DFT results

crystal, symmetry, case, measured, functional, remark, result
orthorhombic In3Y2LaO9, Pnma, -, -, HSE06, -, theoretical band gap E_g 4.3 eV
Sc9Ti3N13, R3, -, -, r2SCAN, -, modulus of rigidity 147 GPa; Young modulus 351 GPa
monoclinic InScCu2Ba3O5Te2, C2/m, -, -, "an optimally tuned hybrid (PBE-based, with a spin-orbit correction)", -, "offset of the lowest direct gap above the band gap, calculated with the optimally tuned hybrid 0.00 eV"
B11 AuTi, -, -, -, r2SCAN, -, modulus of rigidity 68 GPa; Young modulus 179 GPa
orthorhombic Al5ZnRu3, Fdd2, -, -, r2SCAN, -, B_0 180 GPa
tetragonal Nb4Hf2Ba4O13, I4/mmm, -, -, r2SCAN, -, B_0 162 GPa
trigonal Cu2Ca4Te3(01-12) surface, P-3m1, -, -, PBEsol, -, work function φ 3.4 eV
tetragonal Ga4Mg5Li2Te12, I-4, -, -, r2SCAN, -, B_0 33 GPa
monoclinic Zn2NaKH2Te2, P2_1/m, -, -, r2SCAN+rVV10, -, ρ 3.86 g/cm3; cohesive energy 2.44 eV atom⁻¹
MoB2O6, Pmn21, -, -, r2SCAN, -, modulus of rigidity 23 GPa; Young modulus 51 GPa
orthorhombic La2OTe2, Pmmn, -, -, r2SCAN, -, theoretical band gap E_g 0.7 eV
orthorhombic ZnTlB5O10, Ibam, -, -, r2SCAN, -, B_0 119 GPa
hexagonal Hf5RbN6, P6_3/mmc, -, -, r2SCAN, -, theoretical band gap E_g 0.0 eV
PtTi2O6, P-31m, -, -, r2SCAN, -, ρ 6.95 g/cm3; energy above the lowest-energy combination of other phases 100 meV per atom; cohesive energy 5.89 eV atom⁻¹
orthorhombic HfGeTe4, Cmc2_1, -, "volume = 29.03 Å³/atom (290 K, diffraction)", r2SCAN+rVV10, -, volume per atom 30 Å3/atom
tetragonal Mn2Si(1 1 0) surface, P4/nmm, slab: large, -, r2SCAN, -, r2SCAN-calculated hydrogen adsorption energy ΔE_H -0.66 eV; r2SCAN-calculated chlorine adsorption energy ΔE_Cl -1.76 eV; r2SCAN-calculated ΔΔE_ads(H − Cl) 1.10 eV
monoclinic Al9AgP4Se8, C2, -, -, "derived from HSE06, and from the study of doping limits (r2SCAN, against HSE06's band edges)", -, energy difference between the n-type and p-type doping limits 0.76 eV
AgIn7Ge7O24(SO4), P1, -, -, HSE06, -, theoretical band gap E_g 1.6 eV
Ir3Cu3Ga8, Pm-3m, (211) surface, -, r2SCAN, perhaps lowered by a distortion, specific surface energy 0.9 J/m2
ErY2CuO6, P-1, (1-10) surface, -, r2SCAN, -, specific surface energy 1.0 J/m2
monoclinic TaGaCa2O6, P2_1/c, -, -, HSE06, -, theoretical direct gap E_g^dir 6.21 eV; ρ 6.18 g/cm3; energy above the lowest-energy combination of other phases 0 meV per atom
tetragonal Cd3HgO4, I-42m, -, -, r2SCANh, -, net magnetization 0.0 μB per atom
rhombohedral Cd2Sb2Se3S2, R3m, -, -, r2SCAN+rVV10, -, theoretical direct gap E_g^dir 0.07 eV
rhombohedral WSc6O12(0001) surface, R-3, -, -, r2SCAN+rVV10, -, EA (semi-local DFT) 3.44 eV; semilocal IP 7.06 eV